Q: What does HSE give for Zr2Al (space group I4/mcm) (+4.5% strain applied along the [100] axis)?
A: The theoretical band gap E_g is 0.0 eV.
In the lab, unstrained Zr2Al (phase not stated) shows a band gap of 0 eV (metallic, no gap).

Q: What does HSE give for CuSiSO2 (space group Pmc21) (at 4 GPa) (remark: doubtful)?
A: The theoretical band gap E_g is 0.4 eV.

Q: What does DSH+SOC give for KBr (space group Cmcm)?
A: The theoretical band gap E_g is 7.8 eV.
Measurements on KBr (phase not stated) find a band gap of 7.4 eV (single crystal, direct).

Task: estimate the HSE result for BaSr2CaTe4 (space group Cmmm).
Answer: theoretical band gap E_g 2.3 eV

Task: estimate the OFR2 result for HfZrTiSe5S (space group Cm).
Answer: theoretical band gap E_g 0.2 eV

Task: estimate the evGW0@r²SCAN result for HfZr2TiO8 (space group Pm).
Answer: theoretical band gap E_g 6.0 eV

Q: What does LDA give for Ti3Pt (space group Pm-3n) (+1% biaxial strain in the (111) plane)?
A: The theoretical band gap E_g is 0.0 eV.
When unstrained Ti3Pt (Pm-3n) is measured, the band gap is 0 eV (a metal, no gap).

Q: What does GW (G0W0 from HSE06) give for ordered ZnS0.25Se0.75 (space group P3m1) (-1% biaxial strain parallel to (0001))?
A: The theoretical band gap E_g is 3.0 eV.

Task: estimate the r²SCAN result for CaSn2O5 (space group C2/c).
Answer: theoretical band gap E_g 2.3 eV

Task: estimate the HISS result for Ag2ZnSiS4 (space group I-4) (-0.8% uniaxial strain along [110]).
Answer: theoretical band gap E_g 3.4 eV
Experimentally, unstrained Ag2ZnSiS4 (Pc) has an optical gap of 3.28 eV.

Q: What does rVV10 give for Zr2SSeTe2 (space group P3m1) (-3% equibiaxial strain in (0001), other strain components zero)?
A: The theoretical band gap E_g is 0.0 eV.

Task: estimate the HISS+SOC result for La4CuIn3 (space group Pmm2) (+1% uniaxial strain along [010]).
Answer: theoretical band gap E_g 0.0 eV

Task: estimate the r²SCAN result for In5SnSb3Te (space group P1) (-3.6% uniaxial strain along [010], other dimensions held) (remark: doubtful: the gap is so narrow that the bands may be crossed or inverted).
Answer: theoretical band gap E_g 0.1 eV

Task: estimate the HSE03 result for CaMgPH (space group R-3m) (+1% biaxial strain in the (11-20) plane).
Answer: theoretical band gap E_g 1.9 eV

Task: estimate the AM05 result for In2Ga3P3As2 (space group R3m) (+1% biaxial strain parallel to (11-20)).
Answer: theoretical band gap E_g 0.0 eV

Task: estimate the r²SCAN result for RbFeS2 (space group C2/c) (using the RbFeSe2 cell parameters).
Answer: theoretical band gap E_g 1.3 eV

Q: What does revTPSS give for TiMo2 (space group Fmmm)?
A: The theoretical band gap E_g is 0.0 eV.

Q: What does TPSS give for ZrRuCl6 (space group P31m)?
A: The theoretical band gap E_g is 1.7 eV.

Q: What does r²SCAN+SOC give for rock salt InN (-3% strain applied along the [110] axis)?
A: The theoretical band gap E_g is 0.4 eV.
In the lab, unstrained InN (P63mc) shows a band gap of 0.7 eV (photoluminescence).

Q: What does GGA-PBEsol give for SrHfO3 (space group R3c) (using the SrTiO3 cell parameters)?
A: The theoretical band gap E_g is 4.3 eV.
In the lab, unstrained SrHfO3 (cubic perovskite, Pm-3m) shows a band gap of 6.1 eV.

Task: estimate the PBEsol+DMFT result for Sr2CrNbO6 (space group C2/m) (under 2 GPa pressure) (remark: not the ground state).
Answer: theoretical band gap E_g 2.5 eV
As measured, Sr2CrNbO6 (Fm-3m) at ambient pressure has a band gap of 2.36 eV (diffuse reflectance).

Q: What does GGA-PBEsol give for Zr2MgIn (space group Pmmm)?
A: The theoretical band gap E_g is 0.0 eV.

Task: estimate the HISS result for Gd3ScO (space group Pm-3m) (-1.2% biaxial strain in the (001) plane) (remark: not the ground state).
Answer: theoretical band gap E_g 0.0 eV

Q: What does WC give for LiMgH3 (space group R3c) (+1.5% shear deformation between [11-20] and [1-100])?
A: The theoretical band gap E_g is 3.9 eV.